| Formula | Symmetry | System | measured | Method | Result |
|---|---|---|---|---|---|
| Ba<sub>3</sub>Ag<sub>3</sub>Cd<sub>2</sub>InGe<sub>6</sub> | F222, orthorhombic | - | - | PBEsol+D3(BJ) | electronic density of states near the Fermi level (within about 0.4 eV) 0.279 states/eV per atom |
| Cu<sub>2</sub>MnGeS<sub>4</sub> | I-42m, tetragonal | +2% biaxial strain in the (001) plane | - | HSE06 | magnetic moment per atom 0.6 μ_B/atom |
| double perovskite Sr<sub>2</sub>AlTaO<sub>6</sub> | - | - | a = 7.795 Å (polycrystal) | HSE06 | lattice parameter a 7.785 Å; volumetric mass density 6.747 g/cm^3; average distance from each atom to its closest neighbor 2.089 Å |
| Ga5H9 | I4mm | - | - | rev-vdW-DF2 | threshold energy for strong absorption (10 per micrometer) 2.710 eV; reflectance (589 nm) 18.33 %; real part of the complex refractive index at 589 nm 2.497; optical constant k at λ = 589 nm 0.001; real part of the complex refractive index at 193 nm 1.823; optical constant k at λ = 193 nm 1.519 |